{"formula": "cubic SrTaO3", "expt.": "SrTaO3 (Pm-3m): a = 4.05 Å (film, 74 nm, FFT of cross-sectional TEM image)", "xc": "PBE", "ρ [g/cc]": 7.839, "mean nearest-neighbour distance [Å]": 2.200, "lattice parameter a [Å]": 4.063, "Sr-site bond length averaged over the 12 nearest neighbours [Å]": 2.873}
{"formula": "tetragonal ScSi2NbO8", "sg": "I-4m2, no. 119", "case": "(001) biaxial strain, ε∥ = +3.6%, ε⊥ = 0", "xc": "PBE", "remark": "doubtful", "effective mass of electrons [mₑ]": 2.32}
{"formula": "Ir6PbGe", "sg": "P-6m2", "xc": "PBEsol", "remark": "doubtful: it includes the strain energy of another functional's geometry", "ΔEf [eV atom⁻¹]": 0.3}
{"formula": "trigonal CdHg3Zn2Te6", "sg": "P3m1, no. 156", "xc": "r2SCAN", "lattice parameter a [Å]": 4.527, "c-axis lattice parameter [Å]": 22.43, "ρ [g/cc]": 6.720, "mean nearest-neighbour distance [Å]": 2.750}
{"formula": "CsPbBrCl2 perovskite", "sg": "P4/mmm, no. 123", "case": "+1.5% strain applied along the [001] axis", "expt.": "unstrained CsPbBrCl2 (alloy, Pnma): band gap = 2.88 eV", "xc": "GW (G0W0 from PBE)", "calculated Eg (direct) [eV]": 2.703}
{"formula": "rhombohedral magnesium silicon nitride", "sg": "R3m, no. 160", "xc": "LDA", "ΔEf [eV atom⁻¹]": -1.1}
{"formula": "cubic perovskite strontium titanium trioxide", "expt.": "band gap = 3.2 eV (298 K)", "xc": "GLLB-SC", "calculated VBM–CBM gap [eV]": 3.9}
{"formula": "GeSb2STe3", "case": "sheet", "xc": "HSE06", "remark": "doubtful", "VBM depth below vacuum [eV]": 5.2}
{"formula": "monoclinic W4S7Se", "sg": "Pm, no. 6", "case": "+0.5% strain applied along the [010] axis", "xc": "GFN1-xTB (tight binding)", "average volume per atom [Å³/atom]": 17}
{"formula": "orthorhombic SrCdOTe", "sg": "Cmcm, no. 63", "xc": "SevenNet-l3i5 (machine-learned potential)", "lowest zone-center optical phonon frequency (negative if imaginary) [1/cm]": -166.2}
{"formula": "CdI2", "case": "sheet", "xc": "PBEsol", "VBM depth below vacuum [eV]": 6.3}
{"formula": "rhombohedral Sn2GeSi7", "sg": "R3m, no. 160", "case": "-3% equibiaxial strain in (0001)", "xc": "GFN1-xTB (tight binding)", "E_strain [meV atom⁻¹]": 15.68, "mean in-plane stress (negative in compression) [GPa]": -3.558}
{"formula": "orthorhombic W2PtNi", "sg": "Pmmm, no. 47", "case": "+1.5% equibiaxial strain in (001)", "xc": "EAM (force field)", "average volume per atom [Å³/atom]": 15}
{"formula": "CdHgZn2S4", "sg": "Cm", "xc": "vdW-DF", "effective mass of electrons [mₑ]": 0.11}
{"formula": "pyrochlore Gd2Mo2O7", "expt.": "saturation moment per atom = 1.436 μB (cubic pyrochlore, powder, 2.5 K, magnetisation)", "xc": "PBEsol", "magnetic moment per atom [μB per atom]": 1.6}
{"formula": "tetragonal RuRhNi", "sg": "I4mm, no. 107", "xc": "WC", "electronic DOS in a window of about ±0.2 eV centered on the Fermi energy [states/eV per atom]": 1.347, "⟨vF⟩ [10⁵ m/s]": 3.470}
{"formula": "GaBSb2", "sg": "P-4m2", "xc": "PBE", "ρ [g/cc]": 5.660, "mean nearest-neighbour distance [Å]": 2.437, "lattice parameter a [Å]": 4.027, "c-axis lattice parameter [Å]": 5.861, "B-site bond length averaged over the 4 nearest neighbours [Å]": 2.378}
{"formula": "orthorhombic ferrous disulfide", "case": "(001) biaxial strain, ε∥ = +2%, ε⊥ = 0", "xc": "HSE06", "calculated VBM–CBM gap [eV]": 2.0}
{"formula": "hexagonal LaH2F", "sg": "P6/mmm, no. 191", "case": "+2% strain applied along the [11-20] axis", "xc": "MS2", "E_strain [meV atom⁻¹]": 2.019, "tension-positive uniaxial stress [GPa]": 1.990}
{"formula": "Mn2Fe2PtNi5", "sg": "P4mm", "case": "-0.5% uniaxial strain along [001]", "xc": "PET-OMat-S (machine-learned potential)", "average volume per atom [Å³/atom]": 12}
{"formula": "BaSrHf2O6", "sg": "P4/mmm", "case": "+2% biaxial strain in the (001) plane", "xc": "PBE", "ε⊥ (normal to the (001) plane) [%]": -0.887}
{"formula": "trigonal Al2PAs", "sg": "P3m1, no. 156", "xc": "SevenNet-0 (machine-learned potential)", "lowest zone-center optical phonon frequency (negative if imaginary) [1/cm]": 67.11}
{"formula": "tetragonal Hf4ZnSi", "sg": "I422, no. 97", "case": "+1% strain applied along the [110] axis", "xc": "PBE", "average volume per atom [Å³/atom]": 19}
{"formula": "orthorhombic CuIn4", "sg": "Ccce, no. 68", "xc": "MACE-MPA-0 (machine-learned potential)", "lowest zone-center optical phonon frequency (negative if imaginary) [1/cm]": 31.28}
{"formula": "SrFe2HfO6", "sg": "R3", "case": "+3% biaxial strain in the (0001) plane", "xc": "r2SCAN", "remark": "doubtful", "effective mass of electrons [mₑ]": 5.59}
{"formula": "KPS3", "sg": "C2/m", "xc": "rev-vdW-DF2", "calculated VBM–CBM gap [eV]": 1.8}
{"formula": "cubic SrPb3", "sg": "Pm-3m, no. 221", "xc": "PBEsol", "ρ [g/cc]": 9.764, "mean nearest-neighbour distance [Å]": 3.494, "lattice parameter a [Å]": 4.941, "Sr-site bond length averaged over the 12 nearest neighbours [Å]": 3.494}
{"formula": "CPH6F", "case": "sheet", "xc": "LDA", "hole effective mass (harmonic mean over directions) [mₑ]": 2.954}
{"formula": "tetragonal Hf3NbO8", "sg": "P4/mmm, no. 123", "xc": "PBE", "ΔEf [eV atom⁻¹]": -3.1}
{"formula": "monoclinic GaAl2BAs4", "sg": "Cm, no. 8", "case": "uniaxial strain ∥ [100]: +2.4%, transverse dimensions constant", "xc": "r2SCAN", "calculated VBM–CBM gap [eV]": 0.5}
{"formula": "TiMo", "sg": "Cmmm", "xc": "PBE", "ΔEf [eV atom⁻¹]": -0.1}
{"formula": "trigonal In3GaSe4", "sg": "P3m1, no. 156", "case": "+2% equibiaxial strain in (0001)", "xc": "PBE+D3(BJ)", "E_strain [meV atom⁻¹]": 4.979, "mean in-plane stress (negative in compression) [GPa]": 1.480}